IrGeP (No. 31); r2SCAN; Voigt–Reuss–Hill shear modulus: 127.3 GPa; Hill-averaged Young's modulus: 310.5 GPa; ν_VRH: 0.220; v_L (polycrystal): 5.874 km/s; transverse acoustic velocity v_T in polycrystalline form: 3.520 km/s; Debye temperature derived from elastic moduli: 460.7 K
intermetallic TaCo₂Al (No. 225); r2SCAN; density of electronic states g(E) within roughly 0.4 eV on either side of the Fermi level: 0.223 states/eV per atom; spin polarization P close to the Fermi level: 96.62 %; Voigt–Reuss–Hill shear modulus: 121.0 GPa; Hill-averaged Young's modulus: 305.5 GPa; elastic tensor component C11: 334.6 GPa; elastic tensor component C12: 153.8 GPa
intermetallic Ti₄Ag (No. 139); MACE-MPA-0 (machine-learned potential); Voigt–Reuss–Hill shear modulus: 34.24 GPa; Hill-averaged Young's modulus: 93.95 GPa; elastic tensor component C11: 203.1 GPa; elastic tensor component C12: 58.52 GPa; elastic tensor component C13: 107.7 GPa; elastic tensor component C33: 148.0 GPa
LaNiSnN (P4/nmm); PBEsol+DMFT; calculated electronic band gap: 0.0 eV
sodium silver cadmium selenide (NaAgCdSe₂) (No. 156); r2SCAN; cell volume per atom: 24 Å³ per atom
MgCu2SnS4 (P-42m); HSE06; strong optical absorption onset E_onset at 10 μm⁻¹: 2.200 eV; reflectivity at 589 nm: 23.98 %; index of refraction n for 589 nm light: 2.844; extinction coefficient at 589 nm: 0.432; index of refraction n for 193 nm light: 2.478; extinction coefficient at 193 nm: 1.325
NbRuCo (P63/mmc); MACE-MPA-0 (machine-learned potential); cell volume per atom: 14 Å³ per atom
potassium indium arsenide (KInAs) (No. 12); LDA (remark: doubtful: it includes the strain energy of another functional's geometry); E_form: -0.5 eV atom⁻¹
low cristobalite (silica); r2SCAN; direction-averaged hole mass m_h (harmonic mean): 1.867 m₀
MnSeS (P3m1), 1 + 1 superlattice; LDA; density of electronic states g(E) within roughly 0.4 eV on either side of the Fermi level: 0.636 states/eV per atom; spin polarization P close to the Fermi level: -20.35 %; maximum site-projected spin moment: 2.168 μ_B
Sr4GeSi3 (Pmm2); SCAN+rVV10; density of electronic states g(E) within roughly 0.4 eV on either side of the Fermi level: 0.347 states/eV per atom
niobium tungsten carbide (Nb₂W₂C₃) (No. 12); PBEsol+DMFT; largest screened d-shell local moment in the paramagnetic phase: 0.046 μ_B; max. instantaneous d moment: 1.661 μ_B; quasiparticle mass enhancement factor m*/m_b: 1.029
hafnium iridium silicide (HfIrSi) (No. 62); HISS; calculated electronic band gap: 0.0 eV; vs experiment: band gap = 0 eV (C37 (Co2Si type), a metal, no gap)
intermetallic TiCo (No. 221); PBEsol; density: 6.981 g/cm^3; avg. NN distance r_NN: 2.546 angstrom; cell parameter a: 2.940 angstrom; average distance between Co and its 12 nearest neighbours: 2.677 angstrom; vs experiment: a = 2.994 Å (cubic)
gold gallium sulfide (AuGaS₂) (No. 122); mTASK; direction-averaged hole mass m_h (harmonic mean): 0.347 m₀
intermetallic CoNiPt₂ (No. 47), 2 + 2 superlattice; PBEsol; average distance between Co and its 12 nearest neighbours: 2.631 angstrom
intermetallic LuNbCo₄ (No. 216); MACE-MPA-0 (machine-learned potential); cell volume per atom: 14 Å³ per atom
ordered EuZnSi₀.₅Ge₀.₅ (No. 187), 1 + 1 superlattice; PBEsol; cell volume per atom: 21 Å³ per atom
zinc selenide (ZnSe) (No. 136); HSE06; cell volume per atom: 24 Å³ per atom; vs experiment: ZnSe (F-43m): volume = 22.76 Å³/atom (diffraction)
2H-copper gallium oxide; WC; conduction-band effective mass: 0.45 m₀
lithium cobalt iridium silicide (LiCoIrSi) (No. 216), 1 + 1 superlattice; r2SCAN; density of electronic states g(E) within roughly 0.4 eV on either side of the Fermi level: 0.403 states/eV per atom; Voigt–Reuss–Hill shear modulus: 125.2 GPa; Hill-averaged Young's modulus: 315.6 GPa; ν_VRH: 0.260; v_L (polycrystal): 5.994 km/s; transverse acoustic velocity v_T in polycrystalline form: 3.413 km/s
intermetallic Mn₂FeNi (No. 65); r2SCAN-L; calculated electronic band gap: 0.0 eV
intermetallic Fe₂Co₂PtNi (No. 183), 1 + 1 superlattice; PBEsol+SOC; magnetic moment: 1.5 μ_B/atom
intermetallic Ti₄Fe₂IrRh (No. 129), 2 + 2 superlattice; PBEsol+SOC; magnetic moment: 0.2 μ_B/atom
intermetallic WPtPd (No. 44); MACE-MPA-0 (machine-learned potential); E_form: -0.3 eV atom⁻¹
ZrGe (Pnma); r2SCAN; cell volume per atom: 19 Å³ per atom
Cs₂MoI₃Br₃ (No. 156), 1 + 1 superlattice; SCAN (remark: doubtful: it includes the strain energy of another functional's geometry); E_form: -1.3 eV atom⁻¹
Ba₂Sr₂Pt₂AuZn (No. 187), 2 + 2 superlattice; LDA (remark: doubtful: it includes the strain energy of another functional's geometry); E_form: -0.5 eV atom⁻¹
intermetallic TiNbCu₄Al₂ (No. 123), 1 + 1 superlattice; PBEsol; cell volume per atom: 14 Å³ per atom
Cs2AgF5 (P4/mmm); optPBE-vdW; calculated electronic band gap: 0.0 eV
ordered Zn₀.₅Cd₀.₅As₂ (No. 17), 2 + 2 superlattice; PBEsol; density: 5.817 g/cm^3; avg. NN distance r_NN: 2.500 angstrom; cell parameter a: 4.512 angstrom; cell parameter along the b axis: 7.845 angstrom; cell length c: 7.702 angstrom; average distance between Cd and its 4 nearest neighbours: 2.684 angstrom
tantalum disulfide (TaS₂), two-dimensional structure, two layers, parallel, S over a hollow; r2SCAN+D3(BJ); work function: 6.1 eV